First-principles data

revPBE gives trigonal Be₂CaP₂ (P3̄m1) a calculated lowest direct bandgap of 1.479 eV.

HSE06@PBE gives low quartz (SiO₂) (+1.5% equibiaxial strain in (0001)) a calculated lowest direct bandgap of 7.902 eV. When unstrained SiO2 (P42/mnm) is measured, the optical gap is 8.75 eV (single crystal, 290 K, optical absorption threshold).

HSE06@PBE predicts that trigonal Be₂MgN₂ (P3̄m1) (under 1.5 GPa pressure) has a calculated lowest direct bandgap of 6.611 eV.

GLLB-SC predicts that trigonal AlBaSiH (P3m1) has a calculated lowest direct bandgap of 2.027 eV.

HSE06@PBE predicts that K2S (Fm-3m) has a calculated lowest direct bandgap of 3.570 eV.

GW (G0W0 from PBE) predicts that GaAs (under 4 GPa pressure) has a calculated lowest direct bandgap of 1.457 eV. In experiments on GaAs (zincblende, F-43m) at ambient pressure, the band gap is 1.42 eV (300 K, spectroscopic ellipsometry).

HSE06 predicts that delafossite CuLaO₂ (R3̄m) has a calculated lowest direct bandgap of 4.176 eV.

PBE predicts that ZnO (F-43m) (-3% biaxial strain in the (111) plane, other dimensions held) has a calculated lowest direct bandgap of 0.780 eV. In experiments on unstrained ZnO (zinc blende, F-43m), the band gap is 3.27 eV.

r2SCAN gives tetragonal SnSi₅ (I4̄m2) (biaxially strained by +3% in the (001) plane, cell otherwise fixed) a calculated lowest direct bandgap of 0.484 eV.

AM05 gives 2H-ZnS a calculated lowest direct bandgap of 2.196 eV. In the lab, ZnS (P63mc) shows a band gap of 3.91 eV (2H, 2 K, gap at Gamma).

mBJ predicts that galena (PbS) (Fm-3m) (-1.5% biaxial strain in the (111) plane) has a calculated lowest direct bandgap of 1.098 eV. Experimentally, unstrained PbS (rocksalt, Fm-3m) has a smallest direct gap of 0.41 eV (300 K, direct).

HSE06@PBE predicts that delafossite InAgO₂ (under 20 GPa pressure) has a calculated lowest direct bandgap of 2.943 eV. When InAgO2 (3-layer polytype, R-3m) at ambient pressure is measured, the smallest direct gap is 3.0 eV (powder, diffuse reflectance).

PBEsol predicts that Pb2SSe (P3m1) has a calculated lowest direct bandgap of 1.060 eV. In the lab, PbS0.5Se0.5 (alloy, Fm-3m) shows a band gap of 0.33 eV (300 K).

PBE+D3(BJ) gives zinc-blende BN (biaxially strained by -4.5% in the (001) plane, cell otherwise fixed) a calculated lowest direct bandgap of 9.023 eV. Experiment gives BN (hexagonal (h-BN), P63/mmc) a smallest direct gap of 6.4 eV (film, 300 K, photocurrent spectroscopy).

GW (G0W0 from PBE) predicts that GaN (under 8 GPa pressure) has a calculated lowest direct bandgap of 3.406 eV. In experiments on GaN (wurtzite, P63mc) at ambient pressure, the band gap is 3.51 eV (2 K).

r2SCAN predicts that wurtzite AlN (P63mc) has a calculated lowest direct bandgap of 4.938 eV. In experiments on AlN (P63mc), the band gap is 6.2 eV (wurtzite, 300 K, direct).

HSE06@PBE predicts that ringwoodite (Mg₂SiO₄) (+0.8% equibiaxial strain in (001)) has a calculated lowest direct bandgap of 6.824 eV. Experiment gives unstrained Mg2SiO4 (forsterite, Pnma) a band gap of 8.8 eV.

HSE06@PBE predicts that GaAlN2 (P3m1) has a calculated lowest direct bandgap of 4.212 eV.

HSE06 predicts that trigonal InScN₂ (P3m1) has a calculated lowest direct bandgap of 2.521 eV.

HSE06@PBE predicts that wurtzite GaP (P63mc) has a calculated lowest direct bandgap of 2.159 eV. Experiment gives GaP (wurtzite, P63mc) a band gap of 2.13 eV (nanostructure, 4 K).

HSE06@PBE predicts that cubic TaKO₃ (Pm3̄m) (-3.6% equibiaxial strain in (001)) has a calculated lowest direct bandgap of 4.587 eV. Experimentally, unstrained TaKO3 (Pm-3m) has a smallest direct gap of 4.35 eV (single crystal, spectroscopic ellipsometry).

GW (G0W0 from PBE) gives rock-salt KF (under 9 GPa pressure) a calculated lowest direct bandgap of 10.83 eV. When KF (Fm-3m) at ambient pressure is measured, the band gap is 11.0 eV.

PBEsol predicts that cristobalite-like BPO₄ (+1.5% equibiaxial strain in (100)) has a calculated lowest direct bandgap of 7.330 eV.

HSE06@PBE predicts that hexagonal LiO (P63/mmc) (-3% biaxial strain in the (11-20) plane) has a calculated lowest direct bandgap of 4.601 eV. When unstrained LiO (P63/mmc) is measured, the optical gap is 3.0 eV (powder, 295 K, UV/Vis diffuse reflectance).

GW (G0W0 from PBE) predicts that cubic K₂Se (Fm3̄m) (using the K₂S cell parameters) has a calculated lowest direct bandgap of 4.339 eV.

GW (G0W0 from PBE) predicts that rhombohedral CdCaC₂O₆ (R3̄) has a calculated lowest direct bandgap of 6.916 eV.

PBE0@PBE gives PbFCl-type LaSF (+1.5% equibiaxial strain in (001)) a calculated lowest direct bandgap of 3.304 eV. Experimentally, unstrained LaSF (P4/nmm) has a band gap of 2.8 eV (optical absorption edge).

LDA predicts that TlI (Fm-3m) has a calculated lowest direct bandgap of 1.551 eV. In experiments on TlI (Cmcm), the band gap is 2.79 eV.

PBE gives MgGeN2 (R-3m) a calculated lowest direct bandgap of 2.675 eV. Measurements on MgGeN2 (Pna21) find a band gap of 4.28 eV (film, optical transmittance).

PBE0@PBE gives rock-salt CaS (biaxially strained by +1.6% in the (111) plane, cell otherwise fixed) a calculated lowest direct bandgap of 5.134 eV. Experiment gives unstrained CaS (NaCl type, Fm-3m) a smallest direct gap of 5.34 eV (single crystal, 2 K, direct gap at X point).

HSE06@PBE predicts that beta-SiC has a calculated lowest direct bandgap of 5.771 eV. Experimentally, it has a smallest direct gap of 5.8 eV (3C, X5v-X1c critical point transition, assigned with band calculation, reflectivity).

GW (G0W0 from PBE) predicts that rutile SnO₂ (P4₂/mnm) (+2.25% equibiaxial strain in (001)) has a calculated lowest direct bandgap of 2.153 eV. Experiment gives SnO2 (P42/mnm) a band gap of 3.6 eV (n-type).